Simulation summary

We ran DFT-PBEsol on NaBaSrO6Cl (F-43m) (remark: doubtful) and found that its computed energy gap is 0.94 eV.
When the (11$\bar{2}$0) surface plane of indium aluminum antimonide InAlSb$_{2}$ (P3m1, trigonal) (film 6.7 angstroms in thickness) is calculated with optB88-vdW, the computed energy gap is 0.60 eV.
We ran DFT-PBEsol on the (001) surface plane of Be-Cu compound Be$_{3}$Cu (C2/m, monoclinic) (film 6.4 angstroms in thickness) and found that its computed energy gap is 0.00 eV.
When In$_{3}$As$_{2}$P (Cmc2$_{1}$, orthorhombic) is calculated with DFT-PBEsol, the computed energy gap is 0.00 eV. In experiments on In3As2P (alloy, F-43m), the band gap is 0.7 eV (0 K, transmission edge and photoluminescence).
When H$_{4}$NBr phase IV is calculated with PBE+D3(BJ), the computed energy gap is 4.19 eV.
We ran HSE03 on the (11$\bar{2}$0) surface plane of mercury zinc selenide HgZnSe$_{2}$ (P3m1, trigonal) (film 8.3 angstroms in thickness) and found that its computed energy gap is 1.93 eV.
We ran DFT-PBE on D022 VAl3 (I4/mmm) and found that its computed energy gap is 0.00 eV.
When the (11$\bar{2}$0) surface plane of cadmium zinc oxide CdZnO$_{2}$ (R3m, rhombohedral) (film 5.0 angstroms in thickness) is calculated with DFT-PBE, the computed energy gap is 1.11 eV.
We ran PBE0@PBE on BeZn$_{2}$S$_{2}$Se (Imm2, orthorhombic) and found that its computed energy gap is 4.43 eV.
We ran DFT (LDA) on a free-standing 2D crystal of 1T-stannic sulfide (1-layer) and found that its computed energy gap is 1.47 eV. Experimentally, SnS2 (P-3m1) has a band gap of 2.27 eV (monolayer).
We ran DFT-PBE on ZrGeSi$_{4}$O$_{12}$ (C222, orthorhombic) and found that its computed energy gap is 4.67 eV.
We ran DFT-HSE06 on a sheet of tetradymite-type Sb2SeTe2 (R-3m) (1 layer) and found that its computed energy gap is 0.99 eV. In experiments on bulk Sb2SeTe2 (R-3m), the band gap is 0.34 eV (296 K, optical transmission).
When a free-standing 2D crystal of hafnium titanium tin sulfide Hf$_{2}$TiSnS$_{8}$ (P2/m, monoclinic) (1-layer) is calculated with PBE+D3(BJ), the computed energy gap is 0.55 eV.
We ran HSE03 on Ti2Pt2GeSi (R3m) and found that its computed energy gap is 1.49 eV.
When GaBP$_{2}$ (P3m1, trigonal) is calculated with HSE06@PBE, the computed energy gap is 1.07 eV.
When the gold phosphide Au$_{2}$P$_{3}$ (C2/m, monoclinic) is calculated with SCAN, the computed energy gap is 0.00 eV.
We ran r2SCAN+D3(BJ) on BeSiCTe (R3m) and found that its computed energy gap is 0.00 eV.
When 3R-niobium(IV) selenide is calculated with DFT-PBE, the computed energy gap is 0.00 eV. In the lab, NbSe2 (P63/mmc) shows a band gap of 0 eV (a metal, no gap).
When a (11$\bar{2}$0)-oriented Si$_{2}$CGe surface (P3m1, trigonal) (film 8.6 angstroms in thickness) is calculated with DFT-r2SCAN, the computed energy gap is 0.27 eV.
We ran optB88-vdW on the lanthanum chromium germanide LaCrGe$_{3}$ (P6$_{3}$/mmc, hexagonal) and found that its computed energy gap is 0.00 eV. Experimentally, it has a band gap of 0 eV (hexagonal, metallic, no gap).
When a free-standing 2D crystal of chromium phosphorus tetrasulfide (C2/m, monoclinic) (1-layer) is calculated with DFT (LDA), the computed energy gap is 0.54 eV. Experimentally, bulk CrPS4 (C2/m) has an optical gap of 1.4 eV (optical absorption edge).
We ran rev-vdW-DF2 on a free-standing 2D crystal of 2H-tungsten(IV) sulfide (P6$_{3}$/mmc, hexagonal) (3-layer-thick film) and found that its computed energy gap is 1.20 eV. Experimentally, WS2 (2H, P63/mmc) has an optical gap of 1.99 eV (monolayer, film, photoluminescence).
When the (11$\bar{2}$0) surface plane of indium gallium aluminum nitride InGaAlN$_{3}$ (P3m1, trigonal) (film 4.9 angstroms in thickness) is calculated with HSE06@PBE, the computed energy gap is 1.88 eV.
When the magnesium zinc tin oxide MgZnSn$_{2}$O$_{6}$ (R3, rhombohedral) is calculated with HSE06@PBE, the computed energy gap is 3.51 eV.